{"formula": "Cu2MgSiS4", "sg": "Pmn21", "xc": "r²SCAN+rVV10", "atomic volume [Å3/atom]": 18, "lab value": "volume = 18.83 Å³/atom (293 K, diffraction)"}
{"formula": "Zr3Ta2C5", "sg": "R-3m", "xc": "PBEsol", "atomic volume [Å3/atom]": 12}